Calculated properties

BaSr2Zr3O9 [P-3m1]
functional: r2SCAN
mean atomic volume: 14.5 Å³ per atom

KLaTi2O6 [Fm-3m]
functional: PET-MAD-S 1.6 (machine-learned potential)
mean atomic volume: 11.8 Å³ per atom

Sr2Fe2As3 [C2/m]
functional: PBE
mean atomic volume: 23.1 Å³ per atom

AgCu2Pb [F-43m]
functional: LDA
mean atomic volume: 16.0 Å³ per atom

α-SnO [P4/nmm]
functional: LDA
mean atomic volume: 16.9 Å³ per atom
observed: volume 17.48 Å³/atom (diffraction)

BaMgCd2O4 [P4/mmm]
functional: MACE-MPA-0 (machine-learned potential)
mean atomic volume: 15.6 Å³ per atom

HfSi3O8 [Fmm2], P = 1.5 GPa
functional: PBE
mean atomic volume: 20.3 Å³ per atom

BaAl4 [I4/mmm]
functional: r2SCAN
mean atomic volume: 23.7 Å³ per atom

SrH2GeO4 [I-42d]
functional: r2SCAN
mean atomic volume: 11.3 Å³ per atom

CoAl6 [I4/mmm]
functional: PBEsol
mean atomic volume: 14.8 Å³ per atom

L12 LuAl3, +2% isotropic strain within the (001) plane
functional: PBEsol
mean atomic volume: 18.6 Å³ per atom

In2O3 [R-3m]
functional: PBEsol
mean atomic volume: 27.8 Å³ per atom
observed: In2O3 (R-3c): volume 12.61 Å³/atom (diffraction)